Simulation summary

Crystal  Symmetry  System  Theory  Remark  Result  lab value
ZrSnPt3Se10  P3m1  +1.6% biaxial strain in the (0001) plane, other dimensions held  rVV10  -  density of states within about 0.4 eV of the Fermi energy 0.245 states/eV per atom; E_strain 6.229 meV per atom; average in-plane stress (σxx + σyy)/2 (tensile > 0) 2.531 GPa  -
NaTmSe2  R-3m  -  SevenNet-l3i5 (machine-learned potential)  -  formation enthalpy -1.70 eV atom⁻¹  -
Co4Au  I4/m  no spin  HISS  -  theoretical energy gap 0.00 eV  -
PbSnS3  Pm-3m  at 12 GPa  SevenNet-0 (machine-learned potential)  -  Voigt–Reuss–Hill shear modulus 39.67 GPa; isotropic Young's modulus in the Voigt–Reuss–Hill (VRH) scheme 105.5 GPa; elastic stiffness coefficient c11 204.3 GPa; elastic stiffness coefficient c12 53.12 GPa; elastic stiffness coefficient c44 24.97 GPa; ν (Hill average) 0.330  -
PbSnO3  Pm-3m  on the lattice of PbTiO3  hybrid DFT (HSE06)  -  theoretical energy gap 3.62 eV  unstrained PbSnO3 (Fd-3m): band gap = 2.8 eV (powder, UV-vis diffuse reflectance)
LaYTi2O6  P4/mmm  -  vdW-DF-cx  -  density of states within about 0.2 eV of the Fermi energy 0.406 states/eV per atom  -
C2N2S2Se  Pnma  -  PBEsol+D3  -  theoretical energy gap 1.96 eV  -
Li7Pt2  P-31m  -  DFT (LDA)  -  volume 14.4 Å^3/atom  -
LuPo  P63/mmc  -  WC  without LO-TO splitting  highest optical phonon frequency at Γ 128 cm^-1  -
Sc2Bi2Sb2S9  Cm  -  PET-OMAD-S+D3(BJ) (machine-learned potential)  -  formation enthalpy -0.97 eV atom⁻¹  -
GdNbO4  C2/c  +2% biaxial strain in the (001) plane  SevenNet-0 (machine-learned potential)  -  volume 13.4 Å^3/atom  -
Ca3HfMoO7  I4mm  -  WC  -  density of states within about 0.4 eV of the Fermi energy 0.248 states/eV per atom  -